Calculated properties

Task: estimate the HSE06 result for tantala in C2/m, no. 12 (-2.4% uniaxial strain along [100]).
Answer: theoretical minimum vertical band gap 4.713 eV
Experiment gives unstrained Ta2O5 (Amm2) a band gap of 4.0 eV (powder, diffuse reflectance).

Q: What does GW (G₀W₀@r2SCAN) give for Ag2ZnSiSSe3 in Cm (-2.4% biaxial strain in the (001) plane)?
A: The theoretical minimum vertical band gap is 2.004 eV.

Task: estimate the PBE0 result for SC16 aluminum arsenide.
Answer: theoretical minimum vertical band gap 1.708 eV
When AlAs (F-43m) is measured, the smallest direct gap is 3.02 eV (300 K).

Task: estimate the rVV10 result for C₃₁H₁₉N₃ in Cc, no. 9.
Answer: theoretical minimum vertical band gap 2.221 eV